Calculated properties

Task: estimate the GGA-PBEsol result for the point defect Zn<sub>Ge</sub> (4-fold site) in tetragonal Ge<sub>3</sub>N<sub>4</sub> (#141) (1 in 12) (remark: doubtful).
Answer: substitution energy 2.97 eV

Task: estimate the MACE-MPA-0 (machine-learned potential) result for Ba2SrAlO (P4/mmm) (remark: doubtful: the cell and its end members may not have kept one structure).
Answer: energy of mixing from Ba3AlO and Sr3AlO in the Pm-3m structure 3.148 meV/atom

Q: What does r²SCAN give for tetragonal Nb<sub>2</sub>CrMn (#123)?
A: The lattice constant a is 4.340 Å and the lattice constant c is 3.067 Å.

Task: estimate the DD-r2SCANH result for the point defect Pb<sub>Ag</sub> in monoclinic FrAg<sub>2</sub>CuSe<sub>2</sub> (#12) (1 in 8) (remark: doubtful).
Answer: theoretical widest gap near the Fermi level 1.408 eV

Task: estimate the TM result for an ultrathin sheet of orthorhombic GeO (#29) (1 layer).
Answer: ionization potential 5.93 eV

Task: estimate the PET-OMAD-S (machine-learned potential) result for the rhombohedral Zr<sub>2</sub>B (11-20) surface (#160) (7.9 Å film) (remark: doubtful: the cells may differ in a second way, such as a distortion that only some of them made, so their differences needn't come from the stated change).
Answer: surface energy 2.05 J/m²

Q: What does EV93 give for the monoclinic Y<sub>2</sub>Pt<sub>6</sub>Al (001) surface (#12) (6.0 Å film)?
A: The work function is 3.94 eV.

Task: estimate the vdW-DF3-opt2 result for the point defect In<sub>Au</sub> in tetragonal Sc<sub>2</sub>AuAg<sub>3</sub> (#99) (1 in 4).
Answer: density of states within about 0.4 eV of the Fermi level 0.363 states/eV per atom

Q: What does r²SCAN give for the monoclinic TlNbOF<sub>4</sub> (100) surface (#5) (13.9 Å film)?
A: The surface energy is 0.11 J/m².

Task: estimate the r²SCAN result for the neutral point defect V<sub>H</sub> in a sheet of H<sub>3</sub>OBr (35-atom cell, from the pure elements).
Answer: formation energy 2.20 eV

Q: What does SOGGA give for tetragonal BaY<sub>4</sub>In<sub>5</sub> (#123) (remark: doubtful: it includes the strain energy of another functional's geometry)?
A: The formation energy is -0.52 eV per atom.

Task: estimate the DFT-LDA result for the tetragonal AgCuIn<sub>2</sub>Te<sub>4</sub> (100) surface (#121) (9.5 Å film) (remark: doubtful: it includes the strain energy of another functional's geometry).
Answer: surface energy 0.86 J/m²

Task: estimate the HSE result for trigonal YH<sub>6</sub>Cu<sub>3</sub>O<sub>6</sub>Cl<sub>3</sub> (#164) (remark: not the ground state).
Answer: theoretical gap between filled and empty levels 3.700 eV and largest spin moment on one atom 0.778 μB

Task: estimate the GGA-PBEsol result for the point defect Y<sub>Au</sub> in A15 Ta<sub>3</sub>Au (1 in 8).
Answer: density of states within about 0.4 eV of the Fermi level 1.050 states/eV per atom

Q: What does r2SCAN+D3(BJ) give for a sheet of Mo2SSe2Te (C2/m) (1 layer)?
A: The cleavage energy is 0.43 J/m².

Task: estimate the HSE result for the (100) surface of Ti4NiGe3 (I4/mcm) (9.7 Å film).
Answer: density of states within about 0.2 eV of the Fermi level 0.390 states/eV per atom, spin polarisation near the Fermi level -14.96 % and largest spin moment on one atom 0.969 μB

Task: estimate the HSE result for the (001) surface of K2SbBr5 (C2) (15.7 Å film).
Answer: theoretical band gap 2.21 eV

Task: estimate the GGA-PBEsol result for the cubic CoNiZnGe (110) surface (#216) (4.0 Å film).
Answer: work function 4.68 eV

Q: What does GGA-PBEsol give for orthorhombic TiRhPdCu (#47)?
A: The density of states within about 0.4 eV of the Fermi level is 0.399 states/eV per atom.

Task: estimate the HSE result for tetragonal Fe<sub>2</sub>CoAl<sub>4</sub> (#139) (remark: doubtful: the average over energy may be far from the value at the Fermi level itself, and can even change the other way).
Answer: density of states within about 0.4 eV of the Fermi level 0.270 states/eV per atom

Task: estimate the optB88-vdW result for the neutral point defect H<sub>i</sub> in triclinic MgFePO<sub>5</sub> (#1) (32-atom cell) (remark: doubtful).
Answer: net spin moment of the cell 0.172 μB and largest spin moment on one atom 3.712 μB

Task: estimate the HSE result for the AlB2-type TaB<sub>2</sub> (10-11) surface (8.3 Å film) (remark: doubtful: it includes the strain energy of another functional's geometry).
Answer: surface energy 1.67 J/m²

Task: estimate the MACE-MPA-0 (machine-learned potential) result for the point defect Cl<sub>Se</sub> in cubic MoCu<sub>3</sub>Se<sub>4</sub> (#215) (1 in 16).
Answer: substitution energy 0.15 eV

Task: estimate the GGA-PBEsol result for the orthorhombic SrMgSn (001) surface (#62) (17.5 Å film).
Answer: theoretical band gap 0.00 eV

Task: estimate the GGA-PBEsol result for hexagonal MnCuGa (#189).
Answer: volume 12.7 Å³ per atom

Q: What does GGA-PBEsol give for the neutral point defect Ar<sub>i</sub> in tetragonal Mg<sub>12</sub>AuIn<sub>3</sub> (#123) (32-atom cell)?
A: The density of states within about 0.4 eV of the Fermi level is 0.397 states/eV per atom.

Q: What does r2SCAN+rVV10 give for the point defect Rh<sub>Co</sub> in hexagonal Sc<sub>3</sub>CoIn (#194) (1 in 6)?
A: The density of states within about 0.4 eV of the Fermi level is 0.756 states/eV per atom.

Q: What does SevenNet-l3i5 (machine-learned potential) give for monoclinic ZrVS<sub>4</sub> (#7) (remark: doubtful: it relaxed to a cell whose proportions differ from the given one's by over 8%)?
A: The shear modulus (Hill average) is 31.68 GPa, the Young's modulus (Hill average) is 81.89 GPa, the Poisson's ratio (Hill average) is 0.292, the longitudinal speed of sound in a polycrystal is 5.130 km/s, the transverse speed of sound in a polycrystal is 2.779 km/s and the elastic Debye temperature is 350.7 K.

Task: estimate the GGA-PBEsol result for monoclinic InTaO<sub>4</sub> (#5).
Answer: volume 12.1 Å³ per atom
Measurements on InTaO4 (P2/c) find a volume of 11.98 Å³/atom (diffraction).

Task: estimate the DFT-LDA result for the point defect Sb<sub>P</sub> in tetragonal MgPt<sub>5</sub>P (#123) (1 in 4) (remark: doubtful: it includes the strain energy of another functional's geometry).
Answer: substitution energy 2.31 eV

Q: What does HSE give for orthorhombic ordered Cd<sub>0.75</sub>Hg<sub>0.25</sub>Se (#38)?
A: The hole mass (harmonic mean over directions) is 0.196 m_e.

Task: estimate the r²SCAN result for the point defect Pt<sub>Pd</sub> (next to 8 Pd and 4 Ta) in tetragonal TaPd<sub>6</sub>Te (#123) (1 in 24).
Answer: lattice constant a 3.967 Å, lattice constant c 8.221 Å, mean distance from the doped site to its 12 nearest neighbours 2.759 Å and change in volume per atom 0.103 %